DFT results

15R-zinc monosulfide (space group #160) / PET-MAD-S 1.6 (machine-learned potential) / average volume per atom 20 Å³ per atom; vs measured: volume = 19.85 Å³/atom (15-layer polytype, diffraction)
CrMoNbTa (space group #216) / r2SCAN / average volume per atom 16 Å³ per atom
Fe3Mn (space group #123) / PBEsol / average volume per atom 11 Å³ per atom
strontium metatantalate (SrTa2O6) (space group #12) / PBEsol / average volume per atom 15 Å³ per atom; vs measured: SrTa2O6 (Pnma): volume = 13.12 Å³/atom (diffraction)
BaSbAs (space group #11) / PET-MAD-S 1.6 (machine-learned potential) / average volume per atom 33 Å³ per atom
Pt2Al3 (space group C2/m) / PET-OMat-S (machine-learned potential) / average volume per atom 16 Å³ per atom
NiAs-type IrSb / PET-MAD-S 1.6 (machine-learned potential) / average volume per atom 20 Å³ per atom
Nb2Hf2Se3STe4 (space group #1) / rVV10 / average volume per atom 27 Å³ per atom
Mo4As5P (space group #8) / PBEsol / average volume per atom 17 Å³ per atom
silver iron oxide (AgFeO2) (space group #15) / CHGNet 0.3.0 (machine-learned potential) (remark: doubtful: it relaxed to a cell whose proportions differ from the given one's by over 8%) / average volume per atom 13 Å³ per atom; vs measured: AgFeO2 (R-3m): volume = 12.39 Å³/atom (diffraction)
LaPSe (space group #62) / r2SCAN / average volume per atom 25 Å³ per atom
Ti2GaC (space group R3m) / r2SCAN / average volume per atom 14 Å³ per atom